First-principles data

## spinel mercury chromium selenide
vdW-DF2 results
longitudinal sound velocity: 3.72 km s⁻¹
S-wave velocity VS: 1.88 km s⁻¹
Debye temperature: 212 K
experiment: Debye temperature = 540 K (spinel, high temperature range)

## hcp cadmium
r2SCAN+rVV10 results
longitudinal sound velocity: 3.21 km s⁻¹
S-wave velocity VS: 1.74 km s⁻¹
Debye temperature: 200 K
experiment: longitudinal speed of sound = 2.78 km/s (plate (bulk) velocity), transverse speed of sound = 1500 m/s (from measured elastic properties), Debye temperature = 165 K (calorimetric, high-temperature value, T > theta/5)

## LuNi2B2C (I4/mmm)
BEEF-vdW results
longitudinal sound velocity: 5.74 km s⁻¹
S-wave velocity VS: 2.92 km s⁻¹
Debye temperature: 436 K
experiment: Debye temperature = 409 K (single crystal, 77 K, from elastic constants, from ultrasonic single-crystal elastic constants)

## chalcopyrite zinc germanium arsenide (I-42d, No. 122)
AM05 results
longitudinal sound velocity: 4.76 km s⁻¹
S-wave velocity VS: 2.77 km s⁻¹
Debye temperature: 321 K
experiment: transverse speed of sound = 2.73 km/s, Debye temperature = 263 K (from elastic constants)

## zinc-blende AlP (F-43m)
rev-vdW-DF2 results
longitudinal sound velocity: 7.96 km s⁻¹
S-wave velocity VS: 4.50 km s⁻¹
Debye temperature: 538 K
experiment: Debye temperature = 687 K (300 K)

## copper iron sulfide (CuFeS2) (I-42d, No. 122)
BLYP results
longitudinal sound velocity: 4.99 km s⁻¹
S-wave velocity VS: 2.54 km s⁻¹
Debye temperature: 315 K
experiment: longitudinal speed of sound = 4.72 km/s (tetragonal chalcopyrite, ceramic, 300 K, ultrasonic 5 MHz transducer), transverse speed of sound = 2.536 km/s (tetragonal chalcopyrite, ceramic, 300 K, ultrasonic 5 MHz transducer), Debye temperature = 294 K (chalcopyrite)

## TiRh3 (Pm-3m)
PBEsol results
longitudinal sound velocity: 6.47 km s⁻¹
S-wave velocity VS: 3.65 km s⁻¹
Debye temperature: 500 K
experiment: Debye temperature = 526 K (calorimetric)

## LiSn2As2 (R-3m, No. 166)
rVV10 results
longitudinal sound velocity: 3.27 km s⁻¹
S-wave velocity VS: 1.75 km s⁻¹
Debye temperature: 192 K

## face-centered cubic rhodium
r2SCAN results
longitudinal sound velocity: 6.32 km s⁻¹
Debye temperature: 496 K
experiment: longitudinal speed of sound = 6 km/s (polycrystal), Debye temperature = 480 K (0 K)

## TiRh (P4/mmm, No. 123)
optB86b-vdW results
longitudinal sound velocity: 5.63 km s⁻¹
S-wave velocity VS: 2.45 km s⁻¹
Debye temperature: 336 K
experiment: TiRh (phase not stated): Debye temperature = 383 K (calorimetric)

## hexagonal rhenium diboride (P63/mmc, No. 194)
PBE results
longitudinal sound velocity: 7.49 km s⁻¹
S-wave velocity VS: 4.67 km s⁻¹
Debye temperature: 727 K
experiment: Debye temperature = 731 K (hexagonal ReB2 type, 295 K, from elastic constants, resonant ultrasound spectroscopy)

## fluorite-type LuH2 (Fm-3m)
PBE+D3 results
longitudinal sound velocity: 4.32 km s⁻¹
S-wave velocity VS: 2.54 km s⁻¹
Debye temperature: 383 K
experiment: Debye temperature = 361 K

## gamma-copper(I) iodide (F-43m, No. 216)
SCAN results
longitudinal sound velocity: 3.34 km s⁻¹
S-wave velocity VS: 1.68 km s⁻¹
Debye temperature: 185 K
experiment: longitudinal speed of sound = 2.797 km/s (zincblende, single crystal, 300 K, Hill average of single-crystal constants, ultrasonic pulse), Debye temperature = 181 K (zincblende)

## face-centered cubic iridium
optB86b-vdW results
longitudinal sound velocity: 5.49 km s⁻¹
S-wave velocity VS: 3.20 km s⁻¹
Debye temperature: 434 K
experiment: longitudinal speed of sound = 5285 m/s (polycrystal, 293 K), transverse speed of sound = 3.042 km/s (polycrystal, 293 K), Debye temperature = 420 K (calorimetric, limit T to 0 K)

## nickel orthotellurate (Ni3TeO6) (R3, No. 146)
PBE+U results
longitudinal sound velocity: 6.42 km s⁻¹
S-wave velocity VS: 3.47 km s⁻¹
Debye temperature: 518 K

## wurtzite InN (P63mc)
rVV10 results
longitudinal sound velocity: 5.35 km s⁻¹
S-wave velocity VS: 2.81 km s⁻¹
Debye temperature: 368 K
experiment: Debye temperature = 660 K (298 K)

## Cu3Mg(OH)6Cl2 (P-3m1, No. 164)
optB88-vdW results
longitudinal sound velocity: 5.00 km s⁻¹
S-wave velocity VS: 2.81 km s⁻¹
Debye temperature: 416 K

## trirutile cobalt antimonate
r2SCAN+D4 results
longitudinal sound velocity: 7.15 km s⁻¹
S-wave velocity VS: 3.87 km s⁻¹
Debye temperature: 563 K

## θ-Fe4Al13
optB86b-vdW results
longitudinal sound velocity: 7.60 km s⁻¹
S-wave velocity VS: 4.43 km s⁻¹
Debye temperature: 603 K

## zinc-blende BP (F-43m)
SCAN results
longitudinal sound velocity: 11.7 km s⁻¹
S-wave velocity VS: 7.71 km s⁻¹
Debye temperature: 1109 K
experiment: Debye temperature = 975 K (adamantine, single crystal)

## tungsten (W) (Im-3m, No. 229)
RPBE results
longitudinal sound velocity: 5.13 km s⁻¹
S-wave velocity VS: 2.81 km s⁻¹
Debye temperature: 367 K
experiment: longitudinal speed of sound = 5.17 km/s, transverse speed of sound = 2870 m/s (bcc), Debye temperature = 383 K (calorimetric, low-temperature limit)

## KI (Fm-3m)
rev-vdW-DF2 results
longitudinal sound velocity: 2.63 km s⁻¹
S-wave velocity VS: 1.46 km s⁻¹
Debye temperature: 130 K
experiment: longitudinal speed of sound = 2.496 km/s (NaCl structure, polycrystal, derived from elastic constants and density, VRH average), transverse speed of sound = 1.375 km/s (rock salt, single crystal, 300 K, Hill average of single-crystal constants, ultrasonic pulse), Debye temperature = 130.8 K (NaCl structure, from elastic constants, near 0 K)

## barium nickel tungstate (Ba2NiWO6) (Fm-3m, No. 225)
revPBE+D3 results
longitudinal sound velocity: 5.38 km s⁻¹
S-wave velocity VS: 3.00 km s⁻¹
Debye temperature: 420 K

## B1 calcium oxide
LDA results
longitudinal sound velocity: 8.29 km s⁻¹
S-wave velocity VS: 4.94 km s⁻¹
Debye temperature: 691 K
experiment: longitudinal speed of sound = 8.12 km/s (298 K), transverse speed of sound = 4.93 km/s (rock salt, polycrystal), Debye temperature = 670 K (298 K, from elastic constants)

## fcc Ca (Fm-3m)
r2SCAN+D3 results
longitudinal sound velocity: 4.38 km s⁻¹
S-wave velocity VS: 2.40 km s⁻¹
Debye temperature: 219 K
experiment: longitudinal speed of sound = 4180 m/s (fcc (A1), 348 K), transverse speed of sound = 2210 m/s (fcc (A1), 348 K), Debye temperature = 226 K (calorimetric, fitted to heat capacity curve)

## rock-salt lithium chloride
AM05 results
longitudinal sound velocity: 5.30 km s⁻¹
S-wave velocity VS: 3.17 km s⁻¹
Debye temperature: 407 K
experiment: longitudinal speed of sound = 5.256 km/s (rock salt, 295 K, Hill average of single-crystal constants, ultrasonic pulse), transverse speed of sound = 3.108 km/s (rock salt, 300 K, Hill average of measured single-crystal constants, ultrasonic pulse), Debye temperature = 422 K (calorimetric, low-temperature limit)

## Ni (Fm-3m)
PBEsol results
longitudinal sound velocity: 6.33 km s⁻¹
S-wave velocity VS: 3.41 km s⁻¹
Debye temperature: 514 K
experiment: longitudinal speed of sound = 5.6 km/s (approximate), transverse speed of sound = 2960 m/s (from measured elastic properties), Debye temperature = 450 K (low-temperature value)

## erbium aluminum garnet (Er3Al5O12) (Ia-3d, No. 230)
r2SCAN+rVV10 results
longitudinal sound velocity: 7.39 km s⁻¹
S-wave velocity VS: 4.26 km s⁻¹
Debye temperature: 642 K
experiment: Debye temperature = 630 K

## galena (lead sulfide) (Fm-3m, No. 225)
r2SCAN results
longitudinal sound velocity: 3.68 km s⁻¹
experiment: longitudinal speed of sound = 3.77 km/s (galena)

## tetradymite-type Sb2Te2Se
vdW-DF3-opt2 results
longitudinal sound velocity: 3.24 km s⁻¹
S-wave velocity VS: 1.90 km s⁻¹
Debye temperature: 193 K

## beta-pyrochlore CsOs2O6
r2SCAN+rVV10 results
longitudinal sound velocity: 5.83 km s⁻¹
S-wave velocity VS: 3.37 km s⁻¹
Debye temperature: 458 K
experiment: Debye temperature = 232 K (β-pyrochlore)

## EuAuSb (P63/mmc, No. 194)
PBE results
longitudinal sound velocity: 2.96 km s⁻¹
S-wave velocity VS: 1.62 km s⁻¹
Debye temperature: 177 K